First-principles data

WSe3 in Pm-3m was studied in PBE+D3(BJ), where its ΔE$_{f}$ equals 0.32 eV atom⁻¹.
Within MACE-MPA-0 (machine-learned potential), VRbCl$_{3}$ in P6$_{3}$/mmc ((0001) biaxial strain, ε$_{∥}$ = +2.25%, ε$_{⊥}$ = 0) is found to have a lowest zone-center optical phonon frequency (negative if imaginary) of 21.35 cm⁻¹.
AlIn$_{3}$B$_{2}$P$_{6}$ in Cm was studied in PET-MAD-S 1.6 (machine-learned potential), where its ΔE$_{f}$ equals -0.14 eV atom⁻¹.
A two-dimensional crystal of Sb$_{3}$InSe$_{2}$Te$_{4}$ (uniaxially strained in-plane by +0.75%, normal to a shortest lattice vector) was studied in HSE06@PBE, where its theoretical bandgap energy equals 0.88 eV.
Within PBE+D3(BJ)-ATM, Sc3GaN4 in P4/mmm is found to have a theoretical bandgap energy of 0.24 eV.
Within DFT-PBEsol, low quartz (SiO$_{2}$) (-0.5% isotropic strain within the (0001) plane) is found to have a V/N of 12.7 Å³/atom. Experimentally, unstrained SiO2 (P3221) has a volume of 12.56 Å³/atom (diffraction).
Within PET-OMat-S (machine-learned potential), MgLi$_{2}$SiGe$_{2}$ in R3m is found to have an elastic modulus C$_{44}$ of 24.25 GPa.
AlGa$_{5}$PSb$_{5}$ in Cm was studied in DFT-PBE, where its average distance from the P site to its 4 nearest neighbors equals 2.488 angstrom.
Within DFT-r2SCAN, NbCrO$_{4}$ in I$\bar{4}$m2 (-0.5% isotropic strain within the (110) plane) is found to have an out-of-plane strain ε$_{⊥}$ for the (110) orientation of 0.525 %.
Ti$_{3}$ZrGe$_{4}$Si$_{4}$ in C2 (-1% [001] uniaxial strain) was studied in PET-MAD-S 1.6 (machine-learned potential), where its strain energy E$_{s}$ equals 1.313 meV/atom and its uniaxial stress (tension positive) equals -2.709 GPa.
ZrSnSe4 in P2/m was studied in r2SCAN+rVV10, where its mean density of states in a window of roughly ±0.2 eV centred on E$_{F}$ equals 0.171 states/eV per atom.
Bi$_{4}$MnHfCa$_{2}$ in P$\bar{4}$m2 (+0.75% isotropic strain within the (001) plane) was studied in DFT-PBEsol, where its out-of-plane strain ε$_{⊥}$ for the (001) orientation equals -0.770 %.